r²SCAN gives GeSn9 (space group R3m) ((0001)-plane biaxial strain: +1.5%) a cell length a of 4.656 Å, a lattice parameter c of 55.70 Å, a ρ of 5.434 g cm⁻³, an average distance from each atom to its closest neighbor of 2.804 Å, a shortest center-to-vertex distance in the Ge coordination polyhedron of 2.668 Å and a largest Ge–ligand distance in the first coordination shell of 2.792 Å.
PET-OMAD-S (machine-learned potential) predicts that Zn7Se6Te (space group Imm2) has a shear modulus (VRH average) of 27.01 GPa, a VRH Young's modulus of 70.40 GPa, a Poisson's ratio (Voigt–Reuss–Hill average) of 0.303, a longitudinal sound speed in the polycrystalline material of 4.197 km/s, a speed of sound (shear waves, polycrystal) of 2.230 km/s and a Debye temperature derived from elastic moduli of 260.4 K.
HSEsol predicts that Hf3Co6Al2In (space group Immm) (remark: doubtful) has a cell volume per atom of 15 Å³/atom.
optB88-vdW predicts that Zr6Ta3Ir2Rh (space group Cmmm) ((100)-plane biaxial strain: +1.5%) has a calculated E_gap of 0.0 eV.
AM05 predicts that fluorite-type LuH2 (space group Fm-3m) has a near-Fermi-level density of states (DOS, window half-width ≈ 0.4 eV) of 0.193 states/eV per atom.
GGA-PBEsol gives ZnGePAs (space group Cc) (remark: doubtful) a m_e* of 0.06 m₀.
MACE-MPA-0 (machine-learned potential) predicts that BaLaZn4 (space group P6/mmm) has an elastic stiffness constant C44 of 18.30 GPa, a Poisson's ratio (Voigt–Reuss–Hill average) of 0.279, a longitudinal sound speed in the polycrystalline material of 3.349 km/s, a speed of sound (shear waves, polycrystal) of 1.854 km/s and a Debye temperature derived from elastic moduli of 206.8 K.
PBEsol on HSE06 bands + SOC predicts that Ga2AlP3 (space group I-4m2) has a basal-plane hole mobility at room temperature of 182.9 cm²/(V s), a hole mobility μ_h along [001] at room temperature of 179.2 cm²/(V s), an average hole mobility in the strained plane at room temperature of 182.9 cm²/(V s) and a μ_h (300 K, perpendicular to the strained plane) of 179.2 cm²/(V s).
MACE-MPA-0 (machine-learned potential) gives Sc6Sn2O (space group P-3m1) a bulk modulus B_0 of 78 GPa.
GGA-PBEsol gives Cu2HgSnSe2Te2 (space group Fmm2) a lowest q = 0 optical phonon frequency ν_opt (minus sign if imaginary) of 33.58 cm^-1.
MEAM (force field) gives Pb (space group Fm-3m) a cell volume per atom of 30 Å³/atom. In the lab, Pb (Fm-3m) shows a volume of 30.32 Å³/atom (diffraction).
WC predicts that famatinite (Cu3SbS4) ((100)-plane biaxial strain: +1.6%) has a near-Fermi-level density of states (DOS, window half-width ≈ 0.2 eV) of 0.216 states/eV per atom.
r²SCAN predicts that PtAu3 (space group C2/m) ((001)-plane biaxial strain: -2.4%) (remark: without LO-TO splitting) has an ω_max(Γ) of 172 cm^-1.
r²SCAN predicts that RuPt (space group R-3m) has a lowest q = 0 optical phonon frequency ν_opt (minus sign if imaginary) of 58.20 cm^-1.
rev-vdW-DF2 predicts that B2NP (space group P-4m2) ((001)-plane biaxial strain: +0.8%) has a m_e* of 0.29 m₀.
r²SCAN gives WVRh6 (space group P-6m2) a basal-plane resistivity due to electron-phonon scattering at room temperature of 16.59 micro-ohm cm, a phonon-limited electrical resistivity ρ_c at room temperature of 14.66 micro-ohm cm, a λ_e-ph of 0.348 and an electron mean free path at room temperature of 8.163 nm.